DFT results

| Compound | Space group | experimental value | Theory | Volume per atom [A^3/atom] |
|---|---|---|---|---|
| KH₃Se₂O₆ | Pbcn | - | vdW-DF-cx | 13 |
| hcp Y | - | volume = 33.79 Å³/atom (diffraction) | r²SCAN+rVV10 | 33 |
| Sr₂SnSe₅ | P2₁2₁2 | volume = 26.77 Å³/atom (293 K, diffraction) | GGA-PBE | 28 |
| orthorhombic Ni₄B₃ | - | volume = 8.36 Å³/atom (diffraction) | PET-OMat (a learned potential that was trained on PBE), at its own relaxed structure and not DFT's | 8 |